According to an optimally tuned hybrid with spin-orbit coupling, orthorhombic BaSc2Se4 (space group Pnma, orthorhombic) has a theoretical band-gap energy of 2.13 eV.
According to hybrid DFT (HSE06), enargite-type copper thiophosphate has a theoretical band-gap energy of 2.24 eV.
According to DD-r2SCANH with spin-orbit coupling, TlCuO (space group I-4m2) has a theoretical band-gap energy of 1.24 eV.
According to r2SCAN+rVV10, orthorhombic BaPbO2 (space group Pbcm, orthorhombic) has a theoretical band-gap energy of 2.47 eV.
According to DD-r2SCANH with spin-orbit coupling, alpha-NaFeO2-type SrHfN2 (space group R-3m) has a theoretical band-gap energy of 1.25 eV.
At the hybrid DFT (HSE06) level, KGaH2 (space group Pnma) shows a theoretical band-gap energy of 2.29 eV.
According to DFT (r2SCAN), hexagonal TiCu2 (space group P6/mmm, hexagonal) has a theoretical band-gap energy of 0.00 eV.
According to DD-r2SCANH with spin-orbit coupling, betaII-lithium zinc silicate has a theoretical band-gap energy of 7.97 eV.
According to r2SCAN+rVV10, silver (non-spin-polarized) has a theoretical band-gap energy of 0.00 eV. Experiment gives Ag (Fm-3m) a band gap of 0 eV (a metal, no gap).
According to hybrid DFT (HSE06), cubic CdIr2Se4 (space group Fd-3m, cubic) has a theoretical band-gap energy of 1.63 eV.
According to r2SCAN+rVV10, rhombohedral Na3AlBr6 (space group R-3, rhombohedral) has a theoretical band-gap energy of 4.18 eV.
At the HSE06+D3 level, orthorhombic SnGeO3 (space group P2_12_12_1, orthorhombic) shows a theoretical band-gap energy of 3.81 eV.
At the r2SCANh level, rhombohedral ScAlCO (space group R-3m, rhombohedral) shows a theoretical band-gap energy of 1.17 eV.
At the DD-r2SCANH with spin-orbit coupling level, HgF2 (space group Fm-3m) shows a theoretical band-gap energy of 4.07 eV.
At the hybrid DFT (HSE06) level, Cs2LiAlCl6 (space group Fm-3m) shows a theoretical band-gap energy of 5.39 eV.
At the DFT (r2SCAN) level, monoclinic Zr6Au2O (space group P2_1/c, monoclinic) shows a theoretical band-gap energy of 0.00 eV.
According to an optimally tuned hybrid with spin-orbit coupling, trigonal Ca3Bi2Cl12 (space group P312, trigonal) has a theoretical band-gap energy of 4.92 eV.
At the hybrid DFT (HSE06) level, AuOF (space group P21/c) shows a theoretical band-gap energy of 2.44 eV.
According to hybrid DFT (HSE06), Pb3(BO3)2 (space group C2/m) has a theoretical band-gap energy of 3.73 eV.
At the hybrid DFT (HSE06) level, monoclinic titanium pyrophosphate (space group P2_1, monoclinic) shows a theoretical band-gap energy of 4.73 eV.
At the r2SCAN+rVV10 level, tetragonal Cs2YbI2Br2 (space group I4/mmm, tetragonal) shows a theoretical band-gap energy of 0.77 eV.
At the hybrid DFT (HSE06) level, CdCl2 (space group I41/amd) shows a theoretical band-gap energy of 4.43 eV. Measurements on CdCl2 (phase not stated) find a band gap of 6.7 eV (35 K, approximate, onset of interband transition above exciton peak, reflectance).
According to DFT (r2SCAN), YPtP (space group P-6m2) has a theoretical band-gap energy of 0.00 eV.
According to DFT (r2SCAN), rock-salt chromium nitride (space group Fm-3m, cubic) has a theoretical band-gap energy of 0.28 eV.
According to hybrid DFT (HSE06), orthorhombic K3OCl (space group Pnma, orthorhombic) has a theoretical band-gap energy of 2.42 eV.
At the GW (G0W0 from r2SCAN) level, ZrGeO4 (space group I41/a) shows a theoretical band-gap energy of 6.33 eV.
At the hybrid DFT (HSE06) level, hexagonal BaBe3O4 (space group P-62c, hexagonal) shows a theoretical band-gap energy of 5.90 eV.
According to HSE06+D3, YOBr (space group P4/nmm) has a theoretical band-gap energy of 5.60 eV.
According to DFT (r2SCAN), kuramite Cu3SnS4 has a theoretical band-gap energy of 0.00 eV. Experimentally, Cu3SnS4 (tetragonal, I-42m) has an optical gap of 1.47 eV (film, 298 K, Tauc plot).
According to r2SCAN+rVV10, monoclinic LaCCl (space group C2/m, monoclinic) has a theoretical band-gap energy of 0.00 eV.
At the hybrid DFT (HSE06) level, orthorhombic Li2SnPoO6 (space group Pnn2, orthorhombic) shows a theoretical band-gap energy of 2.74 eV.
According to r2SCAN+rVV10, tetragonal Ca2MgH2O2 (space group I4/mmm, tetragonal) has a theoretical band-gap energy of 1.38 eV.